{"formula": "LaSCl", "sg": "P4/nmm", "xc": "optB88-vdW", "mean atomic volume [Å^3/atom]": 24.2, "experiment": "LaSCl (Pbcm): volume = 28.01 Å³/atom (diffraction)"}
{"formula": "CsH2Rb", "sg": "P4/mmm, No. 123", "xc": "GGA-PBEsol", "bulk modulus B0 [GPa]": 11}
{"formula": "A-type O3Y2", "sg": "P-3m1, No. 164", "xc": "HSE", "computed Eg (direct) [eV]": 6.186, "experiment": "O3Y2 (Ia-3): band gap = 5.6 eV (approximate)"}
{"formula": "Mo3Nb", "sg": "Cmmm, No. 65", "xc": "GGA-PBEsol", "mean atomic volume [Å^3/atom]": 15.8}
{"formula": "cubic AlP", "case": "at p = 1.5 GPa", "xc": "GGA-PBE", "reciprocal of the direction-averaged inverse hole effective mass [m₀]": 0.356}
{"formula": "ZrTaSi2", "sg": "P4/mmm", "xc": "MACE-MPA-0 (machine-learned potential)", "bulk modulus B0 [GPa]": 130}
{"formula": "bcc V", "case": "+0.5% (001) biaxial strain", "xc": "MEAM (force field)", "strain energy [meV/atom]": 0.495, "mean biaxial stress (tension positive) [GPa]": 1.139}
{"formula": "BGaPSb", "sg": "P3m1, No. 156", "xc": "rSCAN", "reciprocal of the direction-averaged inverse hole effective mass [m₀]": 0.234}
{"formula": "Mo2ZrCN2", "sg": "P3m1", "case": "on the lattice of Hf2ZrCN2", "xc": "r2SCAN+SOC", "DOS near EF (about ±0.2 eV) [states/eV per atom]": 0.635}
{"formula": "B2NP", "sg": "P3m1, No. 156", "case": "+0.75% (0001) biaxial strain", "xc": "GGA-PBEsol", "mean atomic volume [Å^3/atom]": 8.8}
{"formula": "B3 BeTe", "xc": "WC+SOC", "computed Eg [eV]": 1.54, "experiment": "band gap = 2.8 eV"}
{"formula": "ScAl2N3", "sg": "I-4m2", "xc": "r²SCAN", "remark": "doubtful", "reciprocal of the direction-averaged inverse hole effective mass [m₀]": 1.766}
{"formula": "C2MoV", "sg": "P-3m1, No. 164", "xc": "GGA-PBEsol", "mean atomic volume [Å^3/atom]": 9.7}
{"formula": "RuCuAl2", "sg": "P4/mmm", "xc": "GGA-PBEsol", "remark": "without LO-TO splitting", "highest phonon wavenumber at q = 0 (without LO–TO splitting) [cm^-1]": 414}
{"formula": "GaN4ScY2", "sg": "R-3m, No. 166", "case": "in the unit cell of ScIn2GaN4", "xc": "GGA-PBEsol", "computed Eg [eV]": 0.40}
{"formula": "OZn", "sg": "F-43m, No. 216", "xc": "GGA-PBEsol", "arithmetic mean of the Voigt and Reuss shear moduli [GPa]": 38.82, "Hill Young's modulus EH [GPa]": 106.9, "elastic stiffness constant C11 [GPa]": 169.1, "elastic stiffness constant C12 [GPa]": 132.3, "elastic stiffness constant C44 [GPa]": 63.59, "highest zone-center phonon frequency of the computed cell [cm^-1]": 529.0, "experiment": "OZn (P63mc): shear modulus = 44.2 GPa; OZn (wurtzite, P63mc): Young's modulus = 124 GPa"}
{"formula": "CHfTi", "sg": "Cmmm, No. 65", "xc": "PET-MAD-S 1.6 (machine-learned potential)", "formation energy [eV per atom]": -0.77}
{"formula": "rock salt ScSe", "xc": "PET-OMAD-S (machine-learned potential)", "arithmetic mean of the Voigt and Reuss shear moduli [GPa]": 41.83, "Hill Young's modulus EH [GPa]": 109.5, "elastic stiffness constant C11 [GPa]": 229.2, "elastic stiffness constant C12 [GPa]": 28.78, "elastic stiffness constant C44 [GPa]": 21.14, "highest zone-center phonon frequency of the computed cell [cm^-1]": 249.5}
{"formula": "Ta", "sg": "Im-3m, No. 229", "case": "-0.5% (001) biaxial strain", "xc": "GGA-PBE", "DOS near EF (about ±0.2 eV) [states/eV per atom]": 1.294, "mean carrier speed at the Fermi energy [10⁵ m/s]": 6.156, "intraband plasma frequency ωp (isotropic average) [eV]": 9.131, "in-plane Drude plasma frequency [eV]": 9.178, "c-axis Drude plasma frequency [eV]": 9.036, "orientation-averaged ρλ product [10⁻¹⁶ Ω m²]": 4.117, "experiment": "unstrained Ta (Im-3m): plasma energy = 7.2 eV (295 K, Drude fit), plasma energy = 6.2 eV"}
{"formula": "rock-salt ZrN", "sg": "Fm-3m", "xc": "GGA-PBEsol", "mean atomic volume [Å^3/atom]": 11.8, "experiment": "volume = 11.99 Å³/atom (diffraction)"}
{"formula": "RhPtNiAl3", "sg": "P4mm", "xc": "GGA-PBE", "DOS near EF (about ±0.2 eV) [states/eV per atom]": 0.369}
{"formula": "N3Rb", "sg": "P4/mmm, No. 123", "xc": "PBEsol0", "computed Eg (direct) [eV]": 5.673}
{"formula": "CaO4Zn3", "sg": "P-43m, No. 215", "xc": "GGA-PBEsol", "average electron effective mass [m₀]": 0.25}
{"formula": "marcasite FeS2", "case": "at p = 5 GPa", "xc": "GGA-PBEsol", "remark": "without LO-TO splitting", "highest phonon wavenumber at q = 0 (without LO–TO splitting) [cm^-1]": 500, "experiment": "FeS2 (Pnnm) at ambient pressure: highest zone-centre phonon = 455 cm⁻¹ (Raman scattering)"}